Calculated properties

Calculations on a (1 1 1)-oriented Mn₃Ge surface (Pm3̄m, cubic) (10.4 Å film) with PBEsol yield an E_surf of 2.11 J/m^2.
With PBE, we obtain for a (1 0 0)-oriented HgTeWO₆ surface (P4̄2₁m, tetragonal) (10.6 Å film) a computed direct band gap of 2.430 eV.
Calculations on the point defect Zn_{Al} (site 4 of 5) in Al₁₀MoW (P312, trigonal) (1 in 30) with optB88-vdW (remark: doubtful: it includes the strain energy of another functional's geometry) yield an energy of substitution of 0.54 eV.
Calculations on a (112̄0)-oriented NbSiC₂ surface (R3m, rhombohedral) (8.0 Å film) with optB88-vdW yield a near-Fermi-level density of states (DOS, window half-width ≈ 0.2 eV) of 0.295 states/eV per atom.
Calculations on a (1 1 0)-oriented Al₂CoIr surface (Fm3̄m, cubic) (4.1 Å film) with PBEsol yield an E_surf of 2.43 J/m^2.
Calculations on a 2D slab of gallium(II) sulfide (GaS) (R3̄m, rhombohedral) (1 layer) with r2SCAN+D4 yield an ionization potential (IP) of 6.50 eV. Experimentally, GaS (P63/mmc) has an ionisation energy of 6.5 eV.
With HSE06, we obtain for the (111) surface of C (Fd-3m) (16.4 Å film, hydrogen-capped) a conduction band minimum below the vacuum level of 0.86 eV.
With optB86b-vdW, we obtain for the neutral point defect C_{Ge} in Si₄Ge₃C (P4̄3m, cubic) (32-atom cell) a near-Fermi-level density of states (DOS, window half-width ≈ 0.4 eV) of 0.108 states/eV per atom.
With LDA, we obtain for the neutral point defect V_{Sn} (site 1 of 4) in SnGe (P3m1, trigonal) (32-atom cell) an average outward relaxation of the first-neighbor shell around the defect of -0.369 Å and a maximum host-atom displacement of 0.388 Å.
Calculations on the point defect Ti_{Sc} (site 3 of 4) in InSc₄YN₆ (Cm, monoclinic) (1 in 8) with revTPSS (remark: doubtful: it includes the strain energy of another functional's geometry) yield an energy of substitution of 0.79 eV.
Calculations on a (112̄0)-oriented Al₅In₂ surface (R3̄m, rhombohedral) (4.6 Å film) with PBE yield an average nearest-neighbor distance ⟨dNN⟩ of 2.870 Å, a vertical distance between the film's topmost and bottommost nuclei of 3.663 Å and a shortest nearest-neighbor distance of 2.744 Å.
Calculations on the neutral point defect Alᵢ in InAlMg₂ (P2/m, monoclinic) (32-atom cell, from the pure elements) with PBEsol (remark: doubtful) yield a formation energy of 1.05 eV.
Calculations on a 2D slab of antimony telluride (Sb₂Te₃) (Pnma, orthorhombic) (1 layer) with HSE03 yield a computed band gap of 1.06 eV. When bulk Sb2Te3 (layered quintuple-layer structure, R-3m) is measured, the band gap is 0.2 eV (scanning tunneling spectroscopy).
Calculations on orthorhombic samarium barium copper oxide with PBEsol yield a near-Fermi-level density of states (DOS, window half-width ≈ 0.4 eV) of 0.660 states/eV per atom, a spin polarization P close to the Fermi level of 55.01 % and a maximum site-projected spin moment of 4.890 Bohr magnetons.
Calculations on CdMg3Zn2Se6 (P3m1) with LDA yield a ΔHf of -0.91 eV per atom.
With PBEsol, we obtain for a (1 0 0)-oriented CdZn₂S₃ surface (Cmc2₁, orthorhombic) (11.9 Å film) a conduction band minimum below the vacuum level of 4.14 eV.